Simulation summary

Calculations on KNaTeBr2Cl4 (C2) with r2SCAN+D3(BJ)-ATM yield an average high-frequency dielectric constant of 3.144 and a direction-averaged n(0) of 1.773.

Calculations on Sc2InYN4 (Cmmm) with TM yield a V/N of 12.6 Å^3/atom.

With DFT (PBEsol), we obtain for the lead aluminum oxide PbAl2O4 (P6322) a conduction-band effective mass of 0.94 m_e.

With rSCAN, we obtain for BaSe2S (P-421m) (uniaxially strained by -1% along [100]) a strain-induced change in total energy of 0.280 meV per atom and a uniaxial stress (tension positive) of -0.309 GPa.

With DFT (PBEsol), we obtain for Cu2GeTe3 (Imm2) ((010) plane strained biaxially by +1%) a DOS near E_F (about ±0.2 eV) of 0.193 states/eV per atom, a strain-induced change in total energy of 1.774 meV per atom and a mean in-plane stress σ_∥ (positive = tensile) of 1.032 GPa.

With HSEsol, we obtain for Mo2Ti3Mn (R-3m) (on the lattice of Ta2Ti3Mn) (remark: without LO-TO splitting) a maximum zone-center phonon frequency (no LO-TO splitting) of 398 cm⁻¹.

Calculations on AuHg2GaS4 (I-42m) with DFT (PBEsol) (remark: without LO-TO splitting) yield a maximum zone-center phonon frequency (no LO-TO splitting) of 319 cm⁻¹.

Calculations on PbBi2HfO6 (R3) with DFT (PBEsol) yield a lowest ω_opt(Γ) (< 0 if imaginary) of 74.36 cm⁻¹, an average high-frequency dielectric constant of 6.642, a direction-averaged n(0) of 2.577 and a birefringence n_∥ − n_⊥ relative to the optic axis of -0.110.

With rVV10, we obtain for TlPN2 (Fd-3m) (remark: without LO-TO splitting) a maximum zone-center phonon frequency (no LO-TO splitting) of 1211 cm⁻¹.

With rev-vdW-DF2, we obtain for YbNi4Cd intermetallic (F-43m) ((111) plane strained biaxially by -3%) a V/N of 13.3 Å^3/atom.

Calculations on LaTeF (P-6m2) with DFT (PBEsol) yield a K_0 of 77 GPa.

With DFT (PBEsol), we obtain for CSi7 (I-42m) a V/N of 17.0 Å^3/atom.

Calculations on Zr2Al (I4/mcm) with LDA (VWN) yield a DOS near E_F (about ±0.2 eV) of 1.189 states/eV per atom.

Calculations on N (Immm) (under 6 GPa) with PBE0 yield a computed minimum direct band gap of 9.661 eV. In the lab, N2 (Pa-3) shows an optical gap of 8.5 eV (film, 6 K, VUV absorption).

With r2SCAN meta-GGA, we obtain for the hafnium scandium manganese germanide HfSc2Mn3Ge3 (Amm2) a DOS near E_F (about ±0.4 eV) of 0.583 states/eV per atom, a spin polarization near the Fermi level of -38.11 %, a largest normal-mode wavenumber at the simulation cell's Brillouin-zone center of 249.9 cm⁻¹, a maximum site-projected spin moment of 3.714 μB and a ScMnGe–HfMnGe mixing energy (P-62m endmembers as reference) of 4.875 meV per atom.

With DFT (PBEsol), we obtain for white tin (Sn) ((110) plane strained biaxially by +1%) a lowest ω_opt(Γ) (< 0 if imaginary) of 44.59 cm⁻¹.